Calculated properties

LiNbO3-type LiUO3 | r2SCAN | theoretical band gap: 1.58 eV
AgBe2GaTe4 (I-4) | HSE06+D3 | theoretical band gap: 1.61 eV
CsGdF4 (P21/m) | HSE06 | theoretical band gap: 8.62 eV
Pa3Pt (P42/mcm), non-spin-polarized | r2SCAN | theoretical band gap: 0.00 eV
LiAgAuTaO4 (P2/c) | HSE06 | theoretical band gap: 2.46 eV
barium pyrovanadate (P-1) | HSE06 | theoretical band gap: 5.15 eV; vs observed: band gap 3.09 eV (powder, UV-visible absorption edge)
Sb3Se2 (R-3m) | r²SCAN+rVV10 | theoretical band gap: 0.00 eV
Th2CAs (R-3m) | r²SCAN+rVV10 | theoretical band gap: 0.00 eV
Sr3Nb4Zn10 (P-6m2) | r²SCAN+rVV10 | theoretical band gap: 0.00 eV
LiGa3As2Te2 (F-43m) | HSE06 | theoretical band gap: 1.24 eV
barium hexafluorogermanate (R-3m) | DD-r²SCANH with spin-orbit coupling | theoretical band gap: 12.22 eV
KTaO2 (P63/mmc) | HSE06 | theoretical band gap: 1.94 eV
CaReO4 (I41/amd) | r2SCAN | theoretical band gap: 0.13 eV
MgGaAsS (R3m) | HSE06 | theoretical band gap: 2.02 eV
AlAsS3 (C2/m) | HSE06 | theoretical band gap: 1.99 eV
KSi2P3 (P-4m2) | r2SCAN | theoretical band gap: 0.00 eV